formula  space group  system  theory  remark  net spin moment [μB per atom]  experiment
AgCl6LiMnPb  R3  -  HSE06 hybrid DFT  -  0.50  -
Mg3NiO4  Cmmm  -  SCAN  -  0.25  -
Co3Rh2  R-3m  -  optPBE-vdW  -  1.23  -
BaCoO2 (10-10)  P3121  6.6 Å film  DFT (PBEsol)  -  0.75  -
AuNi2Zn  -  (100)-cut slab, about 8 Å thick (on the ordered crystal's own axes), with Ag for the outermost Au  DFT (PBEsol)  doubtful: the cells may differ in a second way, such as a distortion that only some of them made, so their differences needn't come from the stated change  0.07  -
Co3Fe4Ni2Pt (010)  Amm2  7.2 Å film  HISS  -  2.05  -
Co2Pt3 (110)  I4/mmm  7.6 Å film  HSE06 hybrid DFT  -  1.19  -
Ge2Mn2Y (100)  I4/mmm  3.9 Å film  r2SCAN meta-GGA  -  1.71  -
NiRh3 (110)  Pmmm  4.3 Å film  r2SCAN meta-GGA  doubtful  1.06  -
Ba2S3SeV  P21  -  r2SCAN meta-GGA  -  0.14  -
inverse Heusler CoMn2Sb  -  -  SCAN+rVV10  -  1.00  saturation moment per atom 0.98 μB (polycrystal, 5 K, SQUID)
CmPd3  Pm-3m  -  DFT-LDA  not the ground state  1.73  -
CuCl4  C2/m  -  rev-vdW-DF2  -  0.20  -
Co3CuNb2 (010)  Ama2  12.3 Å film  HSE06 hybrid DFT  -  1.04  -
Co2Fe2Ni (110)  I4mm  6.9 Å film  BEEF-vdW  -  1.94  -
Fe2Na2OSe2 (100)  I4/mmm  4.0 Å film  HSE12s  -  1.14  -
SnV2 (101)  I4/mmm  9.1 Å film  r2SCAN meta-GGA  doubtful  0.42  -
VIr2  I41/amd  (101) surface, 7.4 Å film  r2SCAN meta-GGA  -  0.09  -
Co4Pt  I4/m  -  HSE06 hybrid DFT  -  1.71  -
Fe5Si (110)  P4/mmm  7.9 Å film  r2SCAN meta-GGA  -  2.13  -
half-Heusler ErNiSb (110)  F-43m  4.4 Å film  DFT (PBEsol)  -  0.88  -
U2O2Cl5  Cmmm  -  rMS-RPBEl  -  0.33  -
CoRh2W  -  (100)-cut slab, about 8 Å thick ({0001} on the underlying hexagonal axes), with Ir for the outermost Co  HISS  -  0.31  -
Mn2S6Ta  C2/m  -  PBEsol+SOC  doubtful: the k-mesh, or the interpolation on it, may be too coarse  0.58  -